| compound | symmetry | method | result | expt. |
|---|---|---|---|---|
| orthorhombic CeSi | Pnma | r2SCAN+rVV10 | a 8.285 Å; unit-cell edge length b 3.930 Å; cell length c 5.927 Å | a = 8.301, b = 3.966, c = 5.965 Å (295 K, neutron powder diffraction, on the paper's own axes) |
| pyrite-type ZnS2 | - | DFT-PBE | a 6.001 Å | a = 5.954 Å (pyrite, synthesized under high pressure) |
| cubic Laves phase GdIr2 | - | BLYP | a 7.731 Å | a = 7.55 Å (C15 Cu2Mg type) |
| antifluorite K2Te | - | RPBE | a 8.411 Å | a = 8.152 Å (antifluorite) |
| ZnAs2 | P21/c | DFT (r2SCAN) | a 9.266 Å; unit-cell edge length b 7.694 Å; cell length c 8.026 Å; β 102.51 ° | a = 9.287, b = 7.691, c = 8.01 Å (X-ray diffraction, on the paper's own axes) |
| HgIn2S4 thiospinel | - | DFT-PBEsol | a 10.873 Å | a = 10.812 Å (spinel) |
| L12-ordered Mn3Ir | - | MS2 | a 3.671 Å | a = 3.78 Å (L12 (AuCu3 type)) |
| triclinic Hg7InS6Cl5 | P-1 | DFT-PBE | a 7.686 Å; unit-cell edge length b 11.100 Å; cell length c 14.226 Å; α 110.76 °; β 107.31 °; unit-cell parameter γ 90.69 ° | - |
| monoclinic B4C | Cm | SCAN | a 8.732 Å; unit-cell edge length b 5.583 Å; cell length c 5.034 Å; β 118.80 ° | - |
| PtSe2 | P-3m1 | DFT (r2SCAN) | a 3.717 Å; cell length c 5.831 Å | a = 3.728, c = 5.081 Å (Cd(OH)2 type, 293 K, X-ray powder diffraction) |
| orthorhombic PbB4O7 | Pmn2_1 | vdW-DF2 | a 11.066 Å; unit-cell edge length b 4.551 Å; cell length c 4.346 Å | a = 10.86, b = 4.463, c = 4.251 Å (293 K, diffraction, on the paper's own axes) |
| rhombohedral NaBO2 | R-3c | DFT-PBEsol | a 11.904 Å; cell length c 6.396 Å | a = 11.93, c = 6.46 Å |
| FeBr2 | P-3m1 | DFT-PBE | a 3.732 Å; cell length c 7.245 Å | a = 3.74, c = 6.171 Å (hexagonal) |
| rhombohedral Bi2Te3 | R-3m | PBE0 | a 4.385 Å; cell length c 32.779 Å | a = 4.383 Å (rhombohedral alpha, hexagonal setting) |
| α-Co | P6_3/mmc | HSEsol | a 2.434 Å; cell length c 4.085 Å | a = 2.506, c = 4.065 Å (hexagonal) |
| tetragonal AgInS2 | - | r2SCAN0 | a 5.899 Å; cell length c 11.267 Å | a = 5.828, c = 11.19 Å (chalcopyrite, 298 K, low-temperature form) |
| TlAsSe2 | P21/c | vdW-DF-cx | a 6.187 Å; unit-cell edge length b 23.423 Å; cell length c 12.285 Å; β 107.81 ° | - |
| cotunnite-type SnCl2 | Pnma | r2SCAN+D4 | a 7.941 Å; unit-cell edge length b 4.307 Å; cell length c 9.437 Å | a = 7.793, b = 4.43, c = 9.207 Å (diffraction, on the paper's own axes) |
| alpha-K2Hg3Sn2S8 | - | HSE06+D3 | a 19.393 Å; unit-cell edge length b 9.778 Å; cell length c 8.275 Å | a = 19.563, b = 9.853, c = 8.467 Å (293 K, diffraction, on the paper's own axes) |
| 2D layered perovskite Cs3Sb2I9 | - | B3LYP | a 8.906 Å; cell length c 10.964 Å | a = 8.407, c = 10.399 Å (layered polymorph, 300 K, powder XRD) |
| monoclinic HfO2 | P2_1/c | DFT (r2SCAN) | a 5.099 Å; unit-cell edge length b 5.163 Å; cell length c 5.276 Å; β 99.53 ° | a = 5.116, b = 5.172, c = 5.295 Å (on the paper's own axes) |
| C16 Zr2Ni | - | revPBE+D3 | a 6.402 Å; cell length c 5.108 Å | a = 6.483, c = 5.267 Å (CuAl2 (C16) type, 298 K) |
| CsTbCdSe3 | Cmcm | rev-vdW-DF2 | a 4.260 Å; unit-cell edge length b 15.843 Å; cell length c 11.083 Å | a = 4.261, b = 15.832, c = 11.11 Å (153 K, diffraction, on the paper's own axes) |
| γ-TiAl | P4/mmm | LAK | a 2.825 Å; cell length c 4.134 Å | TiAl (tetragonal P4/mmm): a = 2.831, c = 4.067 Å (phase in multiphase Ta-doped Ti-Al alloy, XRD Rietveld refinement) |